DFT (r2SCAN) gives a self-trapped hole in Sr2InNbO6 (P21/c) a trapping energy of 0.59 eV, a level above valence band of 1.74 eV and a distortion energy of 1.15 eV.
r2SCAN+U predicts that the (001) surface of Sr6Co5O15 (C2) (ending in 2 O over Sr, from the bulk band edges) has an ionization potential of 4.9 eV.
r2SCAN+U predicts that the (01-12) surface of MgMn(CO3)2 (R-3) (top layer half a layer of O, then half a layer of C2O2, half a layer of O and MgMn) has an outer atoms move out from slab middle (O) of -1.74 Å.
r2SCAN with HSE06 band edges gives Ho on Cd's site in K2CdO2 (Pbcn) (remark: 4f levels left out) a transition level above valence band (+1/0) of 2.67 eV and a transition level below conduction band (+1/0) of 0.06 eV.
r2SCAN+rVV10 with HSE06 band edges predicts that a tin antisite on the barium site (Sn_Ba) in barium gold tin sulfide (BaAu2SnS4) (C2221) (in the growth that favours it most) (remark: further charges may be stable) has a formation energy with Fermi level in mid gap of 1.00 eV.
r2SCAN+rVV10 gives the (0001) surface of barium palladium telluride (BaPdTe) (P63/mmc) (top layer half a layer of Ba, then PdTe, from the bulk band edges) (remark: The ionisation energy lies outside the usual range, so it may be wrong) an ionization potential of 1.5 eV.
r2SCAN with HSE06 band edges predicts that a fluorine atom occupying an oxygen lattice site (F_O) in paracelsian-type SrGa2Si2O8 (site 4e at 0.27 0.64 0.01, in the growth that favours it most) has a formation energy with Fermi level at valence band top (charge +1) of -2.25 eV, a formation energy with Fermi level at valence band top (charge 0) of 2.57 eV and a formation energy with Fermi level at valence band top (charge -1) of 6.59 eV.
Experiment gives LaTiO3 (Pm-3m) a volume of 12.05 Å³/atom (diffraction). DFT (r2SCAN) gives cubic perovskite LaTiO3 a volume of 12 Å³ per atom.
DFT (r2SCAN) gives the (101) surface of barium gallium oxide (Ba3GaO5) (I4/mcm) (top layer half a layer of O, then Ba) a moment within spheres of topmost atoms (O) of 0.84 μB.
DFT (r2SCAN) gives the (001) surface of strontium rhodium phosphide (SrRh2P2) (I4/mmm) (top layer half a layer of Sr, then P) a work function of 1.6 eV.
r2SCAN+U predicts that the (110) surface of FeTa2O6 (P42/mnm) (ending in 2 O over O) has a moment within spheres of topmost atoms (Fe) of 3.36 μB.
r2SCAN+rVV10 with HSE06 band edges gives Cr on Si's site in orthorhombic SiS2 (Ibam) an emission width at 300 K (electron capture at charge 0) of 0.31 eV.